Simulation summary

DFT-PBEsol gives MnNiY (Pmma) a Debye characteristic temperature from elastic data of 319.1 K.
GFN1-xTB (tight binding) predicts that C (Fd-3m) has a Vickers hardness HV from an empirical formula of 76.75 GPa, a polycrystalline longitudinal sound velocity of 18.36 km s⁻¹, a polycrystalline shear wave velocity of 11.91 km s⁻¹ and a Debye characteristic temperature from elastic data of 2195 K. Measurements on it find a Knoop hardness of 7000 kgf/mm² (diamond, 298 K), a longitudinal speed of sound of 17.5 km/s (diamond), a transverse speed of sound of 12.304 km/s (cubic, 0 K) and a Debye temperature of 2240 K (diamond, 0 K).
BEEF-vdW gives EuRh2 (Fd-3m) an atomic volume of 19.0 Å³/atom. When it is measured, the volume is 17.73 Å³/atom (diffraction).
MACE-MPA-0 (machine-learned potential) gives AuBa2N (Cmcm) ((001) biaxial strain, ε = +1%) a total energy per atom referenced to zero strain of 1.180 meV per atom and an average of the two in-plane principal stresses (tension taken as positive) of 0.652 GPa.
vdW-DF3-opt1 predicts that PtSe6SnTi (P3m1) (+1% [1-100] uniaxial strain) has a density of states within about 0.2 eV of the Fermi energy of 0.220 states/eV per atom.
vdW-DF2 predicts that Co2NbSi (Fm-3m) has a density of states within about 0.2 eV of the Fermi energy of 1.272 states/eV per atom, an average vF of 1.618 10⁵ m/s, a spin polarisation near the Fermi level of -62.80 % and a highest spin magnetic moment among all atomic sites of 0.854 μB.
hybrid DFT (HSE06) predicts that AlCl6Cs2Tl (Fm-3m) has a computed electronic band gap of 4.83 eV.
PET-OMat-S (machine-learned potential) predicts that CoPtTi6 (I4/mmm) has a formation energy from the elements of -0.34 eV/atom.